Calculated properties

MgHf2In3(110) surface (space group P4/mmm) (8.8 Å thin film) was studied in LDA (remark: doubtful: it includes the strain energy of another functional's geometry), where its surface energy equals 1.29 J/m2.
GdNiAl(10-10) surface (space group P-62m) (11.8 Å thin film) was studied in r2SCAN, where its net moment equals 2.51 μB/atom.
Within N12, an Ag dopant on a Sr site (Ag_Sr) in scheelite-type strontium molybdate (space group I4_1/a) (substitution level 1/4) is found to have a net spin moment of the cell of 1 μB and a largest spin moment on one atom of 0.331 μB.
Ta3VW4 (space group P4/mmm) was studied in HSEsol, where its calculated band gap equals 0.00 eV.
Within HSE06, the (11-20) surface of IrPd5 (space group P-6m2) (6.8 Å film) is found to have a calculated band gap of 0.00 eV.
AgNi2GaF8 (space group Cmmm) was studied in WC (remark: doubtful: it includes the strain energy of another functional's geometry), where its energy of formation equals -1.83 eV/atom.
An Au dopant on a Cu site (Au_Cu) (site 2 of 2) in kesterite-type CZTS (substitution level 1/8) was studied in PBE0-1/3, where its calculated gap between filled and empty levels equals 2.518 eV.
CsGdTe4(100) surface (space group P4/nbm) (6.8 Å thin film) was studied in PBEsol+U+SOC, where its largest spin moment on one atom equals 6.875 μB and its largest orbital moment on one atom, in size equals 0.002 μB.
Within r2SCAN, a neutral Au-on-In antisite (site 1 of 2) in Au15AgIn4 (space group P4/mmm) (40-atom cell, from the pure elements) is found to have a defect formation energy of 0.40 eV.
Sc3RhCu2Al3 (space group P-62m) was studied in r2SCAN, where its volume equals 16.8 Å³/atom.
Cd substituting for In (site 2 of 3) in Ag2In5 (space group I4/mmm) (1 in 25) was studied in MS-B86bl (remark: doubtful: it includes the strain energy of another functional's geometry), where its substitution energy equals 0.01 eV.
MgCoNi2N (space group P4/mmm) was studied in SevenNet-0 (machine-learned potential), where its shear modulus (Hill average) equals 27.21 GPa, its Young's modulus (Hill average) equals 76.09 GPa, its elastic constant C11 equals 147.6 GPa, its elastic constant C12 equals 98.96 GPa, its elastic constant C13 equals 104.4 GPa and its elastic constant C33 equals 241.3 GPa.
Within r2SCAN, La2AsBi(11-20) surface (space group R-3m) (8.9 Å thin film) is found to have an electron affinity of 3.32 eV.
Within r2SCAN+rVV10, Sr substituting for Ti in TiS2 (space group I41/amd) (1 in 8) (remark: doubtful: the moment doesn't fit the electron count, so bands are partly filled on this k-mesh) is found to have a net spin moment of the cell of 0.537 μB and a largest spin moment on one atom of 0.067 μB.
Within SevenNet-l3i5 (machine-learned potential), CuMo7N8 (space group Aem2) (intermediate pair configuration) (remark: doubtful: the cells may differ in a second way, such as a distortion that only some of them made, so their differences needn't come from the stated change) is found to have an interaction energy of the pair (negative for attraction) of 0.224 eV.
Within PBEsol, Al2SnTe (space group I-42d) is found to have an elastic Debye temperature of 252.2 K.
TaAsO5 (space group P4/n) was studied in HSE06, where its energy of formation equals -2.10 eV/atom.
A (11-20)-oriented surface of LiBC (lithium borocarbide) (space group P6_3/mmc) (6.9 Å thin film) was studied in MACE-MPA-0 (machine-learned potential), where its surface energy equals 2.74 J/m2.
Within HSE06, the (10-10) surface of K2NaBi (space group P63/mmc) (14.8 Å film) is found to have a calculated band gap of 0.00 eV.
Within SCAN+rVV10, Pt3Te2(10-11) surface (space group R32) (14.1 Å thin film) is found to have a work function of 4.61 eV.
Within HSE06, the (11-20) surface of Ti4InBiN2 (space group P-6m2) (8.0 Å film) is found to have a calculated band gap of 0.00 eV.
A neutral P-site vacancy (V_P) in BaFeP (space group P4/nmm) (supercell size: 24 atoms, reference: pure elements) was studied in LDA (remark: doubtful: it includes the strain energy of another functional's geometry), where its defect formation energy equals 5.59 eV.
A nanosheet of 1T-titanium ditelluride (space group P-3m1) (layer count 3) was studied in r2SCAN+rVV10, where its work function equals 5.01 eV. Measurements on TiTe2 (1T-CdI2 type, P-3m1) find a work function of 5.5 eV ((001) face, very-low-energy electron diffraction).
Within r2SCAN, La2Pt6Ga (space group C2/m) is found to have a density of states within about 0.4 eV of the Fermi level of 0.362 states/eV per atom.